Calculated properties

According to BLYP, SrCa2Mg6Sb6 [P-31m] has a formation energy from the elements of -0.86 eV/atom.
At the HSE06 level, ScYTa2O8 [P2] shows a bulk modulus K of 160 GPa.
Experiment gives RbTaO3 (C2/m) a volume of 16.53 Å³/atom (diffraction). According to HSE06, RbTaO3 [R-3] has a volume of 16.5 Å³ per atom.
At the HSE06 level, TiWAl [Cmcm] shows a density of states N(E) averaged over approximately EF ± 0.2 eV of 0.451 states/eV per atom.
At the HSE06 level, KB2BiO6 [R-3] shows a calculated band gap Eg of 3.12 eV.
According to r2SCAN, InAl2PAs2 [I-4m2] (uniaxial strain ∥ [110]: -3%, transverse dimensions constant) has a calculated band gap Eg of 1.46 eV.
At the SevenNet-l3i5 (machine-learned potential) level, Rb2TeO2F4 [I4/m] shows a volume of 20.8 Å³ per atom.
According to rVV10, HfSnPtSe6 [Cm] has a formation energy from the elements of -0.62 eV/atom.
According to PBEsol, Ag4In3GaO8 [P-3m1] has a Hill shear modulus of 32.90 GPa, an aggregate Young's modulus Y (VRH) of 90.95 GPa, an elastic stiffness c11 of 173.8 GPa, an elastic stiffness c12 of 80.38 GPa and an elastic stiffness c13 of 90.36 GPa.
At the r2SCAN level, NaYIn2Br6 [R3] (+3.6% shear deformation between [0001] and [11-20]) shows a calculated band gap Eg of 3.69 eV.
At the r2SCAN level, HfNiAl5 [P4/mmm] shows a volume of 15.9 Å³ per atom.
At the PBEsol level, ordered PbGe0.5Sn0.5 [Pmm2] shows a formation energy from the elements of 0.23 eV/atom.
At the PBEsol level, Mo3GeSi2 [P4/mmm] (remark: without LO-TO splitting) shows an ω_max(Γ) of 284 cm-1.
According to r²SCAN+rVV10, Sc2NiAs [Amm2] has a volume of 17.5 Å³ per atom.
At the PBEsol level, Zn4Se2STe [Cm] shows a calculated band gap Eg of 0.76 eV.
At the PBEsol level, YGe3 [Cmcm] (ε_[010] = -1%, uniaxial) shows a frequency of the lowest Γ-point optical mode (negative values denote imaginary frequencies) of 59.21 cm-1.
At the PBEsol level, Ti3Al5 [Pmm2] (lattice parameters set to Cu3Al5 values) shows a density of states N(E) averaged over approximately EF ± 0.2 eV of 0.861 states/eV per atom.
At the PBEsol+DMFT level, MoAl2 [Cmcm] shows a largest long-lived d-shell local moment in the paramagnetic state of 0.079 Bohr magnetons, an instantaneous d-shell moment (maximum over sites) of 1.687 Bohr magnetons and an effective mass enhancement of 1.107.
At the r2SCAN level, BaAl2O4 [C2] (-1.2% uniaxial strain along [001]) (remark: doubtful; without LO-TO splitting) shows an ω_max(Γ) of 999 cm-1.
According to AM05, TiCu2Al [Fm-3m] has a calculated band gap Eg of 0.00 eV.
At the PBEsol level, In2GaAs2Sb [Cm] shows a frequency of the lowest Γ-point optical mode (negative values denote imaginary frequencies) of 43.14 cm-1, a κl,avg (300 K) of 10.03 W/m-K and an orientation-averaged phonon thermal conductivity at 300 K for isotopically pure material of 10.07 W/m-K.
According to GLLB-SC, Al3P2Sb [I-4m2] (ε_biax = +1% in the (001) plane) has a calculated minimum direct band gap of 2.132 eV.
At the PBEsol level, HgBi2F8 [C2/m] shows a low-frequency dielectric constant of 25.2.
At the PBEsol level, Cs3RbLi2P2 [Pm] (ε_[100] = +1.5%, uniaxial) shows a volume of 33.1 Å³ per atom.